Simulation summary

Compound & Symmetry & System & experiment & Theory & Remark & Result \\
\hline
Cs2MnSnO4 & Pca21 & - & - & r2SCAN+U & - & bulk modulus 48 GPa \\
TbAl2Ge2 & P-3m1 & (01-13) surface & - & DFT-r2SCAN & - & surface formation energy 0.77 J/m2 \\
InSn$_{2}$Sb & R3m & gap: HSE06, wavelength: 365, period: 100, width: 30, height: 150 & - & an index that was given by hand & with an index that was given by hand & WGP transmittance at 365 nm 58 %; film refractive index at 365 nm 4.01; film extinction coefficient at 365 nm 2.47 \\
GaGeO2N & C2/m & carriers: electrons & - & PBEsol, with the gap widened to HSE06's & - & high-frequency dielectric constant with the band gap corrected to the HSE06 value 4.4; static permittivity ε$_{s}$ (HSE06-corrected band gap) 11.6 \\
Ti3Ni2Sn3 & P3m1 & - & - & r2SCAN+rVV10 & - & volume per atom 18.3 Å^3/atom \\
InS & I4/mcm & - & InS (Pnnm): volume 23.29 Å³/atom (diffraction) & DFT-r2SCAN & - & volume per atom 25.6 Å^3/atom \\
Tl3PbZrTe4I & P41 & - & - & r2SCAN+rVV10, harmonic & - & frequency of the lowest-lying optic mode at the Brillouin-zone centre (r²SCAN, imaginary taken as negative) 9 cm⁻¹; highest Γ-point phonon frequency without LO-TO splitting (r2SCAN) 167 cm⁻¹; minimum r2SCAN phonon frequency at cell-doubling zone-boundary points (negative if imaginary) 12 cm⁻¹; r²SCAN minimum phonon frequency (negative if imaginary, otherwise set to 0) 0 cm⁻¹; ω$_{max}$ (r2SCAN) 181 cm⁻¹; mean vibrational frequency from the r²SCAN functional 74 cm⁻¹ \\
Ga$_{2}$Al$_{3}$B$_{3}$O$_{12}$ & P2$_{1}$/c & - & - & DFT-HSE06 & - & computed band-gap energy 6.51 eV \\
Y$_{2}$AgGe$_{3}$ & P$\bar{6}$m2 & - & - & DFT-r2SCAN & - & bulk modulus 80 GPa \\
FeTi6TaO16 & C2/m & - & - & derived from displacements and Berry phases for the dielectric response (r2SCAN+U) & - & lowest polar phonon frequency 55 cm⁻¹ \\
InSbS & Pnma & - & - & r2SCAN+rVV10 & - & volume per atom 28.3 Å^3/atom \\
MgTeSe & Pmn2$_{1}$ & - & - & DFT-HSE06 & - & computed band-gap energy 1.20 eV \\
MnGe$_{3}$O$_{8}$ & Cmmm & temperature: 300 & - & DFT-r2SCAN & without scattering by spins & largest eigenvalue of κ$_{lat}$ (r2SCAN, phonon BTE, T = 300 K) 51.89 W/m·K; isotopically pure average lattice thermal conductivity at 300 K (r2SCAN, BTE) 41.86 W/m·K; κ$_{ph}$,a (300 K, r2SCAN BTE) 36.17 W/m·K; b-axis κ$_{l}$ at T = 300 K obtained by solving the BTE with the r²SCAN functional 32.32 W/m·K; phonon thermal conductivity along the c axis at 300 K from r2SCAN Boltzmann transport calculations 51.89 W/m·K \\
cubic BaZrO$_{3}$ & - & - & optical gap 4.76 eV (assuming an indirect gap, at an unstated temperature, from a Tauc plot of transmission, on a single crystal) & DFT-HSE06 & - & computed band-gap energy 4.72 eV \\
Ca$_{2}$Hf$_{3}$O$_{8}$ & R$\bar{3}$m & - & - & DFT-r2SCAN & - & net magnetization 0.00 μB/atom \\
TaCoZn$_{2}$ & Fm$\bar{3}$m & (100)-oriented surface & - & DFT-r2SCAN & perhaps lowered by a distortion & surface formation energy 1.96 J/m2 \\